Computed values

Crystal & Space group & Case & Theory & Remark & Result & experiment \\
\hline
WHf$_2$S$_3$Te$_3$ & P3m1 & - & r²SCAN+rVV10 & - & bulk modulus B 34 GPa & - \\
AlIr$_2$TiY & I-4m2 & - & r²SCAN+rVV10 & - & atomic volume 18.3 Å^3/atom & - \\
LaScO$_3$ (lanthanum scandate) & P-6m2 & - & DFT-PBEsol & - & atomic volume 18.3 Å^3/atom & LaScO3 (Pnma): volume 13.31 Å³/atom (diffraction) \\
Al$_3$Ga$_2$PSb$_4$ & R3m & - & DFT-HSE06 & - & calculated energy band gap 0.64 eV & - \\
Ga$_2$Cu$_3$Y & Cmmm & - & DFT-r2SCAN & - & formation energy from the elements -0.43 eV/atom & - \\
TaInF$_6$ & R-3m & - & DFT-r2SCAN & doubtful: two programs disagree under PBEsol & cell parameter along the c axis 7.903 Å; average In-site bond length (12 nearest neighbors) 3.067 Å & - \\
Hf2Ti2O & P4/mmm & -1% uniaxial strain along [110] & DFT-PBEsol & - & atomic volume 15.5 Å^3/atom & - \\
GaAgSr$_2$ & P4/mmm & - & MACE-MPA-0 (machine-learned potential) & - & shear modulus (VRH average) 18.02 GPa; modulus of elasticity (Hill average) 44.00 GPa; elastic tensor component C$_{11}$ 48.27 GPa; elastic tensor component C$_{12}$ 11.30 GPa; elastic tensor component C$_{13}$ 17.84 GPa; elastic tensor component C$_{33}$ 46.36 GPa & - \\
GaAu$_7$ & Fm-3m & - & DFT (LDA) & - & DOS within ~0.2 eV of E$_F$ 0.326 states/eV per atom & - \\
BSe (boron monoselenide) & P6$_3$/mmc & - & vdW-DF3-opt2 & doubtful: it includes the strain energy of another functional's geometry & formation energy from the elements 0.98 eV/atom & - \\
full-Heusler SnPd$_2$Hf & - & +1.6% biaxial strain in the (001) plane, other dimensions held & DFT (LDA) & - & DOS within ~0.2 eV of E$_F$ 0.408 states/eV per atom; average v$_F$ 5.228 10⁵ m/s; E(ε) − E(0) 8.893 meV atom⁻¹; mean biaxial stress (tension positive) 5.221 GPa & - \\
MgCdS2 & P4/mmm & on the lattice of MgCdSe2 & DFT-r2SCAN & without LO-TO splitting & highest-frequency Γ mode without LO–TO splitting 222 cm-1 & - \\
RbCs$_2$AsF$_6$ & Fm-3m & +0.8% uniaxial strain along [110] & DFT-PBEsol & without LO-TO splitting & highest-frequency Γ mode without LO–TO splitting 473 cm-1 & - \\
Zn$_2$Mg$_2$S$_3$Te & P3m1 & at 2 GPa & DFT-r2SCAN & without LO-TO splitting & highest-frequency Γ mode without LO–TO splitting 418 cm-1 & - \\
WNi2 & Immm & - & HISS & - & bulk modulus B 297 GPa & - \\
YSbV$_2$O$_8$ & P2 & - & B3PW91 & - & calculated minimum direct energy gap 4.058 eV & - \\
Ga2AlNAs2 & P3m1 & on the lattice of In2AlNAs2 & DFT-r2SCAN & - & nearest-neighbor distance averaged over all atoms 2.294 Å; avg. 1NN shell distance (Ga site) 2.265 Å & - \\
In3AlSbAs3 & Pm & - & DFT-r2SCAN & - & formation energy from the elements -0.38 eV/atom & - \\
MgHg2Zn2Se5 & I-4m2 & - & DFT-r2SCAN & - & atomic volume 26.0 Å^3/atom & - \\
YLa$_3$O & Pm-3m & at 2 GPa & SCAN+rVV10 & - & DOS within ~0.2 eV of E$_F$ 0.738 states/eV per atom & - \\
VTiC$_2$ & R3m & - & SevenNet-0 (machine-learned potential) & - & formation energy from the elements -0.59 eV/atom & - \\
K2MnH5 & P4/mmm & - & DFT-HSE06 & not the ground state; doubtful: it includes the strain energy of another functional's geometry & formation energy from the elements -0.12 eV/atom & - \\
AlNiRuTi & F-43m & - & DFT (LDA) & - & bulk modulus B 217 GPa & - \\
Pb$_2$O$_3$ (lead sesquioxide) & P2$_1$/c & at 16 GPa & DFT-r2SCAN & without LO-TO splitting & highest-frequency Γ mode without LO–TO splitting 651 cm-1 & - \\
ordered InSe$_{2.5}$S$_{0.5}$ & P1 & - & PET-OMAD-S+D3(BJ) (machine-learned potential) & without LO-TO splitting & highest-frequency Γ mode without LO–TO splitting 303 cm-1 & - \\
ZnCu$_2$SiS$_2$Se$_2$ & Fmm2 & at 4 GPa & DFT-r2SCAN & - & calculated minimum direct energy gap 1.422 eV & - \\
Sc2IrPd & P4/mmm & - & rMS-RPBEl & - & formation energy from the elements -0.95 eV/atom & - \\
In$_2$BaO$_4$ & Fd-3m & at 1.5 GPa & DFT-r2SCAN & - & lattice constant a 9.616 Å; calculated density 6.439 g cm⁻³; nearest-neighbor distance averaged over all atoms 2.248 Å; minimum first-shell distance around O 2.216 Å; d$_{max}$ from O to its first coordination shell 2.442 Å; volumetric change -1.192 % & - \\
MnCo2Ni2 & C2/m & - & DFT-PBEsol & - & bulk modulus B 133 GPa & - \\
Al2C & P63/mmc & - & rev-vdW-DF2 & - & formation energy from the elements -0.06 eV/atom & - \\
SnCaSe$_2$ & P4/mmm & - & DFT-r2SCAN & without LO-TO splitting & highest-frequency Γ mode without LO–TO splitting 180 cm-1 & - \\
Al$_3$CuPdNiZr$_3$ & P-6 & - & vdW-DF2 & - & DOS within ~0.2 eV of E$_F$ 0.685 states/eV per atom & - \\